Computed values

1. ordered ZrCuSiAs0.5P0.5 (space group P4mm, #99): AM05 formation energy -0.76 eV per atom
2. Mo4W5 (space group P-3m1, #164), [1-100], [0001] shear strain component = +3%: r2SCAN lowest q = 0 optical phonon frequency ν_opt (minus sign if imaginary) 118.2 cm⁻¹
3. MgPt2In (space group I4/mmm, #139), +1.5% (001) biaxial strain: HSE06 (remark: without LO-TO splitting) highest-frequency Γ mode without LO–TO splitting 277 cm⁻¹
4. V3Mn2Fe (space group P4/mmm, #123): r2SCAN (remark: doubtful) electronic density of states near the Fermi level (within about 0.2 eV) 0.522 states/eV per atom, near-E_F spin polarization 25.87 %, Hill-averaged shear modulus G_H 88.77 GPa, Young's modulus E in the Hill approximation 206.2 GPa, elastic constant C11 203.9 GPa, elastic constant C12 52.45 GPa
5. ZrWSe3Te (space group P3m1, #156), at 4 GPa: r²SCAN+rVV10 lowest q = 0 optical phonon frequency ν_opt (minus sign if imaginary) 27.57 cm⁻¹
6. Mo4Se3 (space group R-3m), on the lattice of Bi4Se3: EV93 electronic density of states near the Fermi level (within about 0.2 eV) 0.420 states/eV per atom, near-E_F spin polarization 53.95 %, largest local magnetic moment (spin contribution) 2.778 Bohr magnetons
7. Ti2Cd (space group I4/mmm): HSE06 lowest q = 0 optical phonon frequency ν_opt (minus sign if imaginary) 101.9 cm⁻¹
8. MgCu2SiS4 (space group Pmn21), -1.2% biaxial strain in the (010) plane: sX-LDA calculated lowest direct bandgap 3.087 eV; vs measured: unstrained MgCu2SiS4 (Pmn21): band gap 3.2 eV (powder, UV/Vis/NIR diffuse reflectance)